Computed values

ScMn6Ga2Ge4 (P-6m2) was studied in r2SCAN meta-GGA, where its D_calc equals 6.90 g/cm3, its signed distance to the hull of all other phases (positive above) equals 43 meV/atom, its energy of cohesion equals 3.70 eV/atom and its density of states at the Fermi energy equals 0.55 per eV per atom.

Within r2SCAN+rVV10, Ge1 Mg1 O6 Te1 (P-31c) is found to have a formation energy per atom of -1.86 eV/atom.

O7 Se2 Th1 (P2₁/c) was studied in r2SCAN meta-GGA, where its G-modulus equals 32 GPa and its modulus of elasticity in tension equals 83 GPa.

Cu2 Ga2 Se1 Te3 (C2) was studied in HSE06+D3, where its formation energy per atom equals -0.40 eV/atom.

Within r2SCAN meta-GGA, the (10-10) facet of hcp Sc (P6₃/mmc) is found to have a r2SCAN-calculated energy of nondissociative adsorption of H₂O of -1.09 eV.

Within HSE06 hybrid DFT, Bi4Te3S3 (Cm) is found to have a calculated band gap Eg of 0.64 eV. Measurements on Bi2Te1.5S1.5 (alloy, R-3m) find a band gap of 0.2 eV (ARPES at 10-80 K).

Within HSE06 hybrid DFT, zinc-blende CdSe is found to have a calculated minimum direct band gap of 1.52 eV. Experimentally, CdSe (F-43m) has a band gap of 1.7 eV (zincblende, 300 K).

Within r2SCAN meta-GGA, As1 Nb7 O32 Si8 (Fmm2) is found to have a formation energy per atom of -2.71 eV/atom.

Within r2SCAN meta-GGA, Y2Ru (I4/mcm) is found to have a net magnetization of 0.00 μB/atom.

The (110) surface of La2Pd3Au4 (Cmcm) was studied in r2SCAN meta-GGA, where its vacuum work function equals 3.67 eV.

SrNb2O6 (Fm-3m) was studied in r2SCAN+rVV10, where its net magnetization equals 0.00 μB/atom.

Within evGW0 from r2SCAN, Ba1 O6 Te2 (Cmcm) is found to have a minimum vertical QP gap in eigenvalue-only self-consistent GW with fixed W (evGW0) of 4.75 eV.

Agᵢ in gamma-Y₂Si₂O₇ (P2₁/c) was studied in the study of a defect (r2SCAN, against HSE06's band edges), where its ΔEf of the defect at midgap under optimal growth conditions for its formation equals 3.18 eV and its ΔEf of the interstitial (EF at mid-gap, μ of the pure element) equals 3.18 eV.

Within r2SCAN+rVV10, Mn1 Ni7 (Fm-3m) is found to have a bulk modulus B of 212 GPa.

Within r2SCAN+rVV10, Cᵢ in Be1 Hg3 Te4 (P-43m) is found to have an Eb of one added C atom of -4.49 eV, a ΔV on adding one C atom of 8.5 Å^3 and a change in total magnetization of the cell upon insertion of one C atom of 0.00 Bohr magnetons.

calcite-type ScBO3 (R-3c) was studied in r2SCAN+U, where its calculated band gap Eg equals 4.81 eV.